Computed values

Calculations on a sheet of beta-gallium(II) sulfide (2-layer-thick film) with HSE06@PBE yield a computed smallest direct gap of 3.106 eV. Experiment gives bulk GaS (P63/mmc) a smallest direct gap of 2.92 eV (modulated reflectance at room temperature).